Simulation summary

Crystal, Symmetry, System, Functional, Remark, Result, observed
InI, #63, "(001) surface plane, slab thickness = 14.1 Å", DFT (PBEsol), -, ionization potential (IP) 5.12 eV, -
B1 AlAs, -, -, PET-OMAD-S (machine-learned potential), -, volume per atom 18.0 A^3/atom, AlAs (F-43m): volume 22.67 Å³/atom (diffraction)
orthorhombic SnSe, #62, -, rVV10, -, a 11.91 Å; b-axis lattice constant 4.257 Å; lattice parameter c 4.548 Å; calculated density 5.694 g/cm3; average nearest-neighbor distance 2.812 Å; average interlayer distance d 5.955 Å, "a = 11.516, b = 4.151, c = 4.446 Å (295 K, powder XRD, on the paper's own axes), density 6.179 g/cm³"
In2Ga4Se3S3, #8, "Si atom occupying a Ga lattice site (SiGa) (next to 1 In, 2 S and 1 Se), 12.5% Si doping", r²SCAN+rVV10, -, calculated largest eigenvalue gap in the neighborhood of the Fermi level 0.983 eV; calculated electronic gap between occupied and empty levels 0.000 eV, -
SnGeO4, P-421m, "(100) surface, 9.2 Å film", DFT (r2SCAN), -, E_surf 1.27 J/m², -
TiVO4, #119, -, DFT (LDA), doubtful: it includes the strain energy of another functional's geometry, heat of formation -2.97 eV/atom, -
CaMnO3, Pnma, "(100) surface, 7.9 Å film", DFT (PBEsol), not the ground state, CBM depth below vacuum 5.26 eV, -
PtPdSi2, #31, "(100) surface plane, slab thickness = 7.1 Å", DFT (PBEsol), -, E_surf 1.68 J/m², -